When Ti (P6/mmm) is measured, the shear modulus is 60 GPa (polycrystal, resonant ultrasound) and the Young's modulus is 152 GPa (polycrystal, resonant ultrasound). When Ti (P63/mmc) is measured, the Poisson's ratio is 0.32 (polycrystal, 295 K), the longitudinal speed of sound is 6000 m/s (293 K) and the transverse speed of sound is 3125 m/s (298 K). According to PET-OMAD-S (machine-learned potential), Ti (titanium) [P6/mmm] has a shear modulus (Hill average) of 51.66 GPa, a Young's modulus (Hill average) of 132.6 GPa, an energy relative to the hcp structure of -19.96 meV/atom, a Poisson's ratio (Hill average) of 0.283, a longitudinal speed of sound in a polycrystal of 5.946 km/s and a transverse speed of sound in a polycrystal of 3.270 km/s.
At the SevenNet-l3i5 (machine-learned potential) level, C<sub>2</sub>TiV [Imma] shows a shear modulus (Hill average) of 157.9 GPa, a Young's modulus (Hill average) of 392.0 GPa, a highest zone-centre vibration of the computed cell of 732.1 cm⁻¹, an energy relative to the R-3m order of 23.18 meV/atom, a Poisson's ratio (Hill average) of 0.241 and a longitudinal speed of sound in a polycrystal of 9.326 km/s.
According to MACE-MPA-0 (machine-learned potential), NaCl-type lanthanum bismuthide has a shear modulus (Hill average) of 31.36 GPa, a Young's modulus (Hill average) of 77.45 GPa, an elastic constant C11 of 114.4 GPa, an elastic constant C12 of 15.84 GPa, an elastic constant C44 of 22.97 GPa and a Poisson's ratio (Hill average) of 0.235.
At the DFT (PBE) level, cubic perovskite magnesium titanate shows a shear modulus (Hill average) of 86.06 GPa, a Young's modulus (Hill average) of 222.8 GPa, an elastic constant C11 of 333.1 GPa, an elastic constant C12 of 104.3 GPa and an elastic constant C44 of 71.04 GPa.
At the DFT (PBE) level, Cd2 F6 K1 Rb1 [Fm3̄m, no. 225] shows a shear modulus (Hill average) of 21.86 GPa, a Young's modulus (Hill average) of 57.72 GPa, an elastic constant C11 of 102.5 GPa, an elastic constant C12 of 29.00 GPa, an elastic constant C44 of 15.22 GPa and a Poisson's ratio (Hill average) of 0.320.
At the PET-OMAD-S (machine-learned potential) level, NbP<sub>2</sub>Ta [P3m1] shows a shear modulus (Hill average) of 87.92 GPa, a Young's modulus (Hill average) of 226.5 GPa, an elastic constant C11 of 272.5 GPa, an elastic constant C12 of 140.1 GPa, an elastic constant C13 of 121.5 GPa and an elastic constant C33 of 292.4 GPa.
According to DFT (PBEsol), Al<sub>2</sub>NP [R3m] has a shear modulus (Hill average) of 36.94 GPa, a Young's modulus (Hill average) of 98.56 GPa, an elastic constant C11 of 126.8 GPa, an elastic constant C12 of 54.58 GPa, an elastic constant C13 of 83.26 GPa and an elastic constant C33 of 271.9 GPa.
At the EAM (force field) level, NiPd [P-3m1] shows a shear modulus (Hill average) of 48.01 GPa, a Young's modulus (Hill average) of 130.1 GPa, an elastic constant C11 of 230.2 GPa, an elastic constant C12 of 133.9 GPa, an elastic constant C13 of 95.85 GPa and an elastic constant C33 of 234.5 GPa.
When InAs (F-43m) is measured, the Young's modulus is 76 GPa (polycrystal). When InAs (zincblende, F-43m) is measured, the shear modulus is 31.4 GPa (isotropic polycrystal average). According to DFT (LDA), wurtzite InAs [P63mc] (remark: doubtful) has a shear modulus (Hill average) of 25.52 GPa, a Young's modulus (Hill average) of 66.98 GPa, an elastic constant C11 of 95.11 GPa, an elastic constant C12 of 48.64 GPa, an elastic constant C13 of 32.84 GPa and an elastic constant C33 of 116.1 GPa.
At the MACE-MPA-0 (machine-learned potential) level, CoFe<sub>2</sub>Ni [Pmm2] shows a shear modulus (Hill average) of 57.34 GPa, a Young's modulus (Hill average) of 153.9 GPa, a Poisson's ratio (Hill average) of 0.342, a longitudinal speed of sound in a polycrystal of 5.379 km/s, a transverse speed of sound in a polycrystal of 2.637 km/s and an elastic Debye temperature of 390.1 K.
According to MACE-MPA-0 (machine-learned potential), HfO<sub>8</sub>Zr<sub>3</sub> [Immm] has a shear modulus (Hill average) of 89.98 GPa and a Young's modulus (Hill average) of 234.6 GPa.
According to MACE-MPA-0 (machine-learned potential), FeMnNb<sub>2</sub> [P4/mmm] has a shear modulus (Hill average) of 70.19 GPa, a Young's modulus (Hill average) of 189.3 GPa, an elastic constant C11 of 326.8 GPa, an elastic constant C12 of 158.7 GPa, an elastic constant C13 of 150.8 GPa and an elastic constant C33 of 302.5 GPa.